Calculated properties

crystal; space group; case; method; remark; theoretical largest energy gap near the Fermi level [eV]; theoretical energy separation between the highest filled and lowest empty states [eV]; experiment
monoclinic Cd₄SiSe₆; Cc, #9; Al-for-Si substitution (Al_Si), 1-in-4 replacement; r2SCAN+D4; -; 1.138; 0.000; undoped Cd4SiSe6 (monoclinic, Cc): band gap = 1.95 eV
Ag2AlBS4; I-4; Zn substituting for B, 1 in 5; PBEsol; -; 1.987; 0.000; -
tetragonal Cs₃RbS₂; P4̄m2, #115; O-for-S substitution (O_S), 1-in-16 replacement; DD-r2SCANH; -; 3.793; 3.793; -
hexagonal LiBaP; P6₃/mmc, #194; neutral vacancy on the P sublattice (V_P), 24-atom supercell; HSE06; -; 0.727; 0.000; -
chalcopyrite AgAlS₂; -; B-for-Al substitution (B_Al), 1-in-10 replacement; PBEsol; -; 1.881; 1.881; AgAlS2 (I-42d): band gap = 3.19 eV (the energy of the direct band-edge exciton, at 300 K, by thermoreflectance spectroscopy, on a single crystal)
tetragonal Cs₃RbBr₄; I4/mmm, #139; neutral O in an interstitial position (Oᵢ), 32-atom supercell; DD-RSH-CAM; doubtful: the step to a band edge, which was taken from another method's bands, may not hold here; 7.437; 7.437; -
monoclinic Ga₃AlP₂As₂; Pm, #6; Si-for-Ga substitution (Si_Ga) (site 3 of 3), dopant: Si, 16.7%; PBEsol; -; 1.040; 0.000; -
Ti2Pt2GeSi; R3m; Hf substituting for Ti (site 1 of 4), 25% Hf; HSE06; -; 1.675; 1.675; -
YScAlInN4; P2/m; neutral Y-on-Sc antisite, 32-atom cell; WC; -; 1.394; 1.394; -
orthorhombic Cs₂IrOCl₅; Cmcm, #63; -; r2SCAN; -; 1.496; 1.496; -
tetragonal CsZn₄P₃; P4/mmm, #123; Cd-for-Zn substitution (Cd_Zn), 1-in-16 replacement; r2SCAN; -; 0.415; 0.415; -
orthorhombic NaAuO₂; Cmcm, #63; -; DSH; -; 4.410; 4.410; -